Computed values

With hybrid DFT (HSE06), we obtain for Sr4GeSe5 (space group I4, No. 79) a formation energy per atom of -1.8 eV per atom. Calculations on intermetallic Mg4LaGa3 (space group P4/mmm, No. 123) with DFT-LDA yield a formation energy per atom of -0.4 eV per atom. Calculations on VReP2 (vanadium rhenium phosphide) (space group P-3m1, No. 164) with r²SCAN-L yield a formation energy per atom of -0.5 eV per atom. Calculations on ZnMoN2 (space group P63/mmc) with PET-MAD-S 1.6 (machine-learned potential) yield a formation energy per atom of -0.5 eV per atom. In experiments on AlCaSiO4F (C2/c), the formation enthalpy is -2733 kJ/mol (298.15 K, thermodynamic retrieval using the calorimetric entropy). With DFT (r2SCAN), we obtain for titanite-type AlCaSiO4F a formation energy per atom of -3.4 eV per atom. With SevenNet-0 (machine-learned potential), we obtain for Al2ZnSeS3 (space group Cm, No. 8) a formation energy per atom of -1.0 eV per atom. Calculations on TiNb2VN4 (space group Pmm2) with DFT (r2SCAN) yield a formation energy per atom of -1.4 eV per atom. Calculations on InGa2As3 (indium gallium arsenide) (space group Pmm2, No. 25) with DFT (r2SCAN) yield a formation energy per atom of -0.4 eV per atom. Calculations on CaH4Se2Br2 (space group C2/m, No. 12) with vdW-DF-cx yield a formation energy per atom of -0.8 eV per atom. With vdW-DF2, we obtain for BaSn2O3 (barium tin oxide) (space group C2/c, No. 15) a formation energy per atom of -2.1 eV per atom. Calculations on InGaAs2 (space group Pmm2) with PBEsol+D3(BJ) (remark: doubtful: it includes the strain energy of another functional's geometry) yield a formation energy per atom of 0.0 eV per atom. Calculations on HfZrN2O (space group I4mm) with SevenNet-0 (machine-learned potential) yield a formation energy per atom of -2.1 eV per atom.